Simulation summary

Task: estimate the r2SCAN result for LaNbVSi2C (P4/mmm) (1/1 SL).
Answer: volumetric mass density 5.827 g/cm³, mean NN distance 2.332 Å, cell parameter a 4.210 Å, lattice constant c 11.29 Å, mean bond length at the V site for 2-fold coordination 2.105 Å and mean bond length at the Nb site for 2-fold coordination 2.105 Å

Q: What does SG4 give for BaSrCd2Sb4 (P4mm) (3/3 SL)?
A: The formation energy is -0.58 eV atom⁻¹.

Task: estimate the BEEF-vdW result for Hf2Zr2C (P4/mmm) (1/1 SL).
Answer: DOS within ~0.4 eV of EF 1.110 states/eV per atom

Q: What does MACE-MPA-0 (machine-learned potential) give for Ag2AlGaO4 (P-3m1) (3/3 SL)?
A: The volume per atom is 12.0 Å3/atom.

Q: What does r2SCAN give for AgGaSeS (Pmm2) (3/3 SL)?
A: The bulk elastic modulus is 63 GPa.

Task: estimate the r2SCAN result for LaNb2Si2C (P4/mmm).
Answer: volumetric mass density 6.127 g/cm³, mean NN distance 2.361 Å, cell parameter a 4.313 Å, lattice constant c 5.724 Å and mean bond length at the Nb site for 2-fold coordination 2.157 Å

Q: What does PBEsol give for Sr2MnZnO2SeS (P3m1) (2/2 SL)?
A: The formation energy is -1.78 eV atom⁻¹.

Q: What does SevenNet-0 (machine-learned potential) give for Cr2Ru5Rh5 (Pmma) (2/2 SL) (remark: doubtful: it relaxed to a cell whose proportions differ from the given one's by over 8%)?
A: The bulk elastic modulus is 159 GPa.

Q: What does rVV10 give for Fe3Pd4Ni (I4/mmm)?
A: The volume per atom is 14.0 Å3/atom.

Q: What does PET-OMat-S (machine-learned potential) give for HfZrCN (P-6m2) (2 + 2 superlattice)?
A: The bulk elastic modulus is 223 GPa.

Q: What does PBEsol give for Mn2Ir5Rh5 (Pmma) (2/2 SL)?
A: The DOS within ~0.4 eV of EF is 1.015 states/eV per atom, the degree of spin polarisation around EF is 21.59 % and the max. atomic spin moment ms is 2.508 μB.

Q: What does HSE06 give for LaCuSi (P6_3/mmc)?
A: The volume per atom is 21.6 Å3/atom.
Measurements on it find a volume of 21.41 Å³/atom (diffraction).

Q: What does HSE06 give for Cu2GeTeSe2 (Cmc2_1)?
A: The median optical transition energy E_med is 3.718 eV.

Task: estimate the MACE-MPA-0+D3(BJ) (machine-learned potential) result for ZrSnSi2O8 (P2/c) (2/2 SL).
Answer: bulk elastic modulus 218 GPa

Q: What does PBEsol give for PtAuIn3 (P2/c) (2/2 SL)?
A: The volume per atom is 20.9 Å3/atom.

Task: estimate the r2SCAN+rVV10 result for PdAu4 (Immm) (remark: doubtful: it includes the strain energy of another functional's geometry).
Answer: formation energy -0.06 eV atom⁻¹

Task: estimate the PET-OMat-S (machine-learned potential) result for MoIr2Ga (P4/mmm).
Answer: stiffness matrix element C44 118.1 GPa, ω_max(Γ) of the simulation cell 260.5 cm⁻¹, ν_VRH 0.293, longitudinal sound velocity vl (polycrystalline) 5.151 km/s, polycrystalline shear wave velocity 2.789 km/s and θD from the mean sound velocity 378.8 K

Task: estimate the rMS-RPBEl result for LuScCu2Si2 (P-3m1) (1 + 1 superlattice).
Answer: DOS within ~0.4 eV of EF 0.414 states/eV per atom

Q: What does r2SCAN give for LaAgPb (P6_3mc)?
A: The DOS within ~0.4 eV of EF is 0.233 states/eV per atom.

Q: What does TASK give for BaSrEuBi2 (P2/m) (1 + 1 superlattice)?
A: The magnetization M is 1.40 Bohr magnetons per atom.

Q: What does r2SCAN give for K2TaNbO6 (R3m) (1/1 SL) (remark: doubtful)?
A: The hole effective mass (harmonic mean over directions) is 1.484 m_0.

Q: What does r2SCAN give for Nb3Co (Pm-3n)?
A: The DOS within ~0.4 eV of EF is 0.928 states/eV per atom.

Q: What does TM give for LiAuS (Cmcm) (remark: doubtful: it includes the strain energy of another functional's geometry)?
A: The formation energy is -0.59 eV atom⁻¹.

Task: estimate the r2SCAN result for Ir3Si2 (P-3m1).
Answer: volume per atom 14.2 Å3/atom